First-principles data

PET-OMat-S (machine-learned potential) predicts that V4MnCrAl2 in P-4m2 ((1,1) superlattice) has a shear modulus (Hill average) of 53.40 GPa, a Young's modulus (Hill average) of 142.7 GPa, a highest zone-centre vibration of the computed cell of 396.9 cm⁻¹, a Poisson's ratio (Hill average) of 0.336, a longitudinal speed of sound in a polycrystal of 6.111 km/s and a transverse speed of sound in a polycrystal of 3.038 km/s. r2SCAN+rVV10 gives a sheet of NbSeTe (two layers, turned 180°, Se over a hollow) (remark: doubtful) a work function of 5.22 eV. DFT (PBEsol) predicts that AgCu2I4 in P-42m has a density of states within about 0.4 eV of the Fermi level of 0.710 states/eV per atom. N12-SX gives ordered SnSe0.5S0.5 in P-1 ((2,2) superlattice) a calculated band gap of 0.76 eV. DFT (PBEsol) predicts that Zn2VSe4 in I-4 has a formation energy of -0.48 eV/atom. DFT (PBEsol) gives SnSe2 in I-42d (remark: doubtful: it relaxed to a cell whose proportions differ from the given one's by over 8%) a volume of 29.9 Å³/atom. Experimentally, SnSe2 (P-3m1) has a volume of 25.64 Å³/atom (diffraction). WC gives HgCu2SbS4 in I-42m (remark: doubtful: the average over energy may be far from the value at the Fermi level itself, and can even change the other way) a density of states within about 0.4 eV of the Fermi level of 0.322 states/eV per atom. LDA (VWN) gives La2FeIrPd2Sb4 in P4mm (1 + 1 superlattice) a calculated band gap of 0.00 eV. PBEsol+DMFT gives ZrCrV4C2 in Amm2 ((1,1) superlattice) a largest lasting moment of a d shell in the paramagnet of 0.342 μB, a largest instantaneous moment of a d shell of 2.059 μB and a mass enhancement of the quasiparticles of 1.266. HSEsol gives HfFeIr2Co2Ga2 in P-4m2 a calculated band gap of 0.00 eV. rev-vdW-DF2 predicts that Al2SeSBr2 in Pm has a bulk modulus of 26 GPa. DD-RSH-CAM predicts that BiTaO4 in I4_1/amd has a calculated band gap of 4.79 eV. In the lab, BiTaO4 (P-1) shows a band gap of 3.06 eV (powder, UV-vis diffuse reflectance).